{"compound": "SiGe", "space_group": "Cm, No. 8", "expt.": "Si0.5Ge0.5 (alloy, amorphous): optical gap = 1.45 eV (film, hydrogenated a-Si,Ge:H, about 50 at.% Ge, glow discharge, Tauc plot)", "method": "PBE", "calculated band gap [eV]": 0.50}
{"compound": "GaAlO₃", "space_group": "R3c, No. 161", "system": "biaxial ε∥ = -1.6%, (0001) plane", "expt.": "GaAlO3 (alloy, R-3c): band gap = 6.45 eV (film, XPS energy-loss onset)", "method": "HSE06@PBE", "calculated band gap [eV]": 5.58}
{"compound": "Li₂PdP₂O₇", "space_group": "Imma, No. 74", "method": "vdW-DF-cx+U", "calculated band gap [eV]": 0.86}
{"compound": "Cs₂PbO₃", "space_group": "Cmcm, No. 63", "system": "biaxial ε∥ = +2%, (001) plane", "method": "HSE06@PBE", "calculated band gap [eV]": 2.84}
{"compound": "PbHgTe₂", "space_group": "P3m1, No. 156", "method": "HSE06", "calculated band gap [eV]": 0.78}
{"compound": "SnGe₂SiO₈", "space_group": "Imm2, No. 44", "system": "(100)-plane biaxial strain: +3%, cell clamped out of plane", "method": "PBE+D3(BJ)", "calculated band gap [eV]": 1.07}
{"compound": "Ag₂TaNbO₆", "space_group": "R3, No. 146", "method": "HSE06@PBE", "calculated band gap [eV]": 3.65}
{"compound": "cubic perovskite CsCaF₃", "system": "under +3.38% shear between [110] and [001]", "method": "GW (G₀W₀@PBE)", "calculated band gap [eV]": 10.47}
{"compound": "Al2PAs", "space_group": "P3m1", "method": "WC+SOC", "calculated band gap [eV]": 1.51}
{"compound": "Pb₂ZrTiO₆", "space_group": "P4/mmm, No. 123", "method": "GW (G₀W₀@PBEsol)", "calculated band gap [eV]": 2.72}
{"compound": "Na₂TaNbO₆", "space_group": "Cm, No. 8", "method": "HSE06@PBE", "calculated band gap [eV]": 4.05}
{"compound": "HfPtSe₄", "space_group": "P2/m, No. 10", "method": "PBE", "remark": "doubtful: the gap is so narrow that the bands may be crossed or inverted", "calculated band gap [eV]": 0.06}
{"compound": "ZrOSe", "space_group": "P4/nmm, No. 129", "method": "HSEsol", "calculated band gap [eV]": 1.19}
{"compound": "W₂Mo₂S₇Te", "space_group": "P3m1, No. 156", "system": "biaxial ε∥ = +2.25%, (0001) plane", "method": "GFN1-xTB (tight binding)", "remark": "doubtful: the gap is so narrow that the bands may be crossed or inverted", "calculated band gap [eV]": 0.10}
{"compound": "3R-MoSSe", "system": "biaxial ε∥ = -2%, (0001) plane", "expt.": "MoSSe (P3m1): band gap = 1.96 eV (film, 1 layer, 13 K, scanning tunnelling spectroscopy)", "method": "PBE+D3(BJ)", "calculated band gap [eV]": 0.74}
{"compound": "In₂Al₃As₅", "space_group": "C2, No. 5", "method": "HSE06@PBE", "calculated band gap [eV]": 1.48}
{"compound": "Sr₂SnS₄", "space_group": "Ama2, No. 40", "method": "HSE06@PBE", "calculated band gap [eV]": 3.42}
{"compound": "SnSi₇", "space_group": "Amm2, No. 38", "system": "at 1.5 GPa", "method": "GFN1-xTB (tight binding)", "calculated band gap [eV]": 0.00}
{"compound": "zinc blende GaSb", "space_group": "F4̄3m, No. 216", "system": "uniaxial strain ε = +1.5% along [111]", "expt.": "unstrained GaSb (zinc blende, F-43m): band gap = 0.73 eV (300 K, direct)", "method": "GW (G₀W₀@PBE)", "calculated band gap [eV]": 0.88}
{"compound": "ZrTi₃O₈", "space_group": "C222, No. 21", "system": "+2% strain along the [001] axis, no transverse cell relaxation", "method": "vdW-DF-cx", "calculated band gap [eV]": 2.17}
{"compound": "Pb₂Sn₂S₃Se", "space_group": "R3m, No. 160", "system": "under +5.4% shear between [0001] and [11̄00]", "method": "WC", "calculated band gap [eV]": 0.37}
{"compound": "Ti₅TaAl₂C₄", "space_group": "P3m1, No. 156", "system": "biaxial ε∥ = +1.2%, (0001) plane", "method": "PBEsol", "calculated band gap [eV]": 0.00}
{"compound": "Pb₂SbTaO₆", "space_group": "Amm2, No. 38", "method": "HSE06@PBE", "calculated band gap [eV]": 1.14}
{"compound": "YSc₂In₂N₅", "space_group": "Immm, No. 71", "system": "biaxial ε∥ = -0.8%, (001) plane", "method": "HSEsol", "calculated band gap [eV]": 2.00}